DFT results

BaMg<sub>2</sub>Si<sub>2</sub>O<sub>7</sub> (C2/c), +4.5% biaxial strain in the (001) plane by PET-MAD-S 1.6 (machine-learned potential) => mean atomic volume 13.9 Å³ per atom; vs observed: unstrained BaMg2Si2O7 (C2/c): volume 13.19 Å³/atom (diffraction)
ordered Ba<sub>0.5</sub>Sr<sub>0.5</sub>Mg<sub>2</sub>O<sub>3</sub> (C2/m) by PET-OMat-S (machine-learned potential) => mean atomic volume 12.7 Å³ per atom
HfPd<sub>2</sub>In (P4/mmm) by PBEsol => mean atomic volume 17.3 Å³ per atom
lead metavanadate (P-31m) by HSE06 => mean atomic volume 12.7 Å³ per atom
cadmium metastannate (R-3), at 10 GPa by r²SCAN => mean atomic volume 12.3 Å³ per atom
ordered Hf<sub>0.75</sub>Ti<sub>0.25</sub>O<sub>2</sub> (Pmmm), at 4.5 GPa by PBEsol => mean atomic volume 10.1 Å³ per atom
Ni<sub>7</sub>AuAl<sub>4</sub> (Pm) by r2SCAN+rVV10 => mean atomic volume 11.8 Å³ per atom
C<sub>2</sub>H<sub>6</sub>Zn (P2<sub>1</sub>/c), at 8 GPa by rVV10 => mean atomic volume 7.1 Å³ per atom
GaAl<sub>3</sub>BP<sub>5</sub> (R3m) by GFN1-xTB (tight binding) => mean atomic volume 19.8 Å³ per atom
Al4GaNP4 (Imm2), -1% uniaxial strain along [001] by PET-OMat-S (machine-learned potential) => mean atomic volume 18.6 Å³ per atom
manganese dihydride (Fm-3m) by PET-OMat-S (machine-learned potential) => mean atomic volume 6.2 Å³ per atom
ordered Hg<sub>0.8</sub>Zn<sub>0.2</sub>Se<sub>0.2</sub>Te<sub>0.8</sub> (I-4m2), -1% biaxial strain in the (001) plane by PBEsol => mean atomic volume 31.9 Å³ per atom
CdBi2S4 (R-3m) by HSE06+D3 => mean atomic volume 24.5 Å³ per atom
Sc<sub>5</sub>HfN<sub>6</sub> (C2/m), -1% uniaxial strain along [100] by PET-OMAD-S (machine-learned potential) => mean atomic volume 11.1 Å³ per atom
Zr<sub>2</sub>Pt<sub>2</sub>GaBi (I-42d) by r²SCAN => mean atomic volume 21.4 Å³ per atom
YbNi<sub>2</sub>As<sub>2</sub> (I4/mmm), +2% biaxial strain in the (100) plane by MS-B86bl => mean atomic volume 16.3 Å³ per atom
Cu<sub>2</sub>HgSnS<sub>4</sub> (I-42m), at 8 GPa by LDA => mean atomic volume 18.7 Å³ per atom
TaV<sub>3</sub>Co<sub>4</sub>Ge<sub>4</sub> (Pm) by PBEsol => mean atomic volume 12.8 Å³ per atom
NbRu<sub>5</sub>Al<sub>4</sub> (P4/mmm), at 1.5 GPa by MS-B86bl => mean atomic volume 13.8 Å³ per atom
RbTmO<sub>2</sub> (R-3m) by r²SCAN => mean atomic volume 16.7 Å³ per atom; vs observed: volume 16.57 Å³/atom (diffraction)
Mg<sub>3</sub>NbAu<sub>4</sub> (P4/mmm) by BLYP => mean atomic volume 18.6 Å³ per atom
BaPbTe<sub>2</sub> (P4/mmm) by TPSSh => mean atomic volume 39.4 Å³ per atom
VZnGa (P6<sub>3</sub>/mmc), at 6 GPa by HSE06 (remark: doubtful) => mean atomic volume 14.2 Å³ per atom
CuAu<sub>2</sub>In<sub>2</sub> (P-3m1) by PET-OMat-S (machine-learned potential) => mean atomic volume 20.5 Å³ per atom
tin ditelluride (I4/mcm) by HSE06 => mean atomic volume 31.6 Å³ per atom
TiW<sub>2</sub>Mo<sub>4</sub>Al (R3m) by EAM (force field) => mean atomic volume 16.3 Å³ per atom
H<sub>8</sub>N<sub>2</sub>ClF (F-43m), at 5 GPa by BEEF-vdW => mean atomic volume 7.4 Å³ per atom
Rh<sub>2</sub>MnSe<sub>6</sub> (C2/m) by PBEsol => mean atomic volume 18.3 Å³ per atom
β-silver gallium oxide, +1% biaxial strain in the (100) plane by PET-OMat-S (machine-learned potential) => mean atomic volume 14.3 Å³ per atom; vs observed: unstrained AgGaO2 (Pna21): volume 13.59 Å³/atom (293 K, diffraction)
Sr4CaCu (P4/mmm) by HSE06 => mean atomic volume 44.5 Å³ per atom
MgPb3Se2Te2 (R3m), -2% biaxial strain in the (10-10) plane by PET-OMat-S (machine-learned potential) => mean atomic volume 29.9 Å³ per atom
Sc<sub>5</sub>Ag<sub>4</sub>Cd (P4/mmm) by LDA => mean atomic volume 19.0 Å³ per atom